Calculations on monoclinic MnTi2Te4 in C2/m with HSE yield a calculated band gap of 0.00 eV.

In experiments on AgO (P21/c), the band gap is 1.1 eV (upper end of a quoted experimental range). With HSE, we obtain for monoclinic AgO a calculated band gap of 0.87 eV.

Calculations on rhombohedral LiTlSr2Br6 in R3 with HSE yield a calculated band gap of 4.80 eV.

With HSE, we obtain for cubic AgIn2S4 in Fd-3m a calculated band gap of 0.00 eV.

With HSE, we obtain for MnSbO in P4/nmm a calculated band gap of 0.00 eV.

With r²SCAN, we obtain for SrCa2Ag2Ge2 in R-3m a calculated band gap of 0.00 eV.

With HSE, we obtain for orthorhombic Sr2Mn2O4Se in Pnma a calculated band gap of 2.87 eV.

With r²SCAN, we obtain for Ta2RhGa3 in P63/mmc a calculated band gap of 0.00 eV.

With HSE, we obtain for trigonal PtCr2Te6 in P-31m a calculated band gap of 0.00 eV.

With HSE, we obtain for tetragonal SrBiMn2O6 in I4mm a calculated band gap of 0.00 eV.

With r2SCAN+rVV10, we obtain for Cs2(N3)I in P4/mbm a calculated band gap of 4.53 eV.

Calculations on tetragonal La2Cu3InGe4 in P-4m2 with r²SCAN yield a calculated band gap of 0.00 eV.

With HSE, we obtain for triclinic C10H5ClO3 in P-1 a calculated band gap of 3.65 eV.

With HSE, we obtain for orthorhombic TiPdSi in Pnma a calculated band gap of 0.00 eV.

With HSE, we obtain for cubic Rb3(SeO4)F in P-43m a calculated band gap of 6.02 eV.

Calculations on BiVS2 in P-1 with HSE yield a calculated band gap of 0.00 eV.

With HSE, we obtain for PbNiIO6 in P312 a calculated band gap of 1.70 eV.

With HSE, we obtain for orthorhombic VRh5 in Cmmm a calculated band gap of 0.00 eV.

Calculations on tetragonal K2CaP4O12 in I-4 with r²SCAN yield a calculated band gap of 6.61 eV.

With HSE, we obtain for AcMnO4 in I41/amd a calculated band gap of 3.03 eV.

With HSE, we obtain for NaSr2OsO6 in P21/c a calculated band gap of 1.10 eV.

Calculations on orthorhombic EuZnSn in Pnma with HSE yield a calculated band gap of 0.00 eV.

Calculations on monoclinic NaNpO(PO4) in C2/c with HSE yield a calculated band gap of 3.21 eV.

Calculations on tetragonal Mg4Pd15Cu in P4/mmm with r²SCAN yield a calculated band gap of 0.00 eV.

Calculations on monoclinic Y5PuS6 in C2/m with HSE yield a calculated band gap of 0.00 eV.

With HSE, we obtain for orthorhombic Ba5Ga4Te4S7 in Imm2 a calculated band gap of 1.92 eV.

Calculations on NaZrS2 in R-3m with r²SCAN yield a calculated band gap of 0.00 eV.

With r²SCAN, we obtain for tetragonal BaAuSi3 in I4mm a calculated band gap of 0.00 eV.

Calculations on orthorhombic CsEuZnO3 in Cmcm with HSE yield a calculated band gap of 3.24 eV.

With HSE, we obtain for monoclinic RbTl2NbBr8 in P2/m a calculated band gap of 1.12 eV.

Calculations on VS4At in P-1 with r2SCAN+rVV10 yield a calculated band gap of 0.00 eV.

Calculations on monoclinic Sr2VCl6 in P21/c with HSE yield a calculated band gap of 4.41 eV.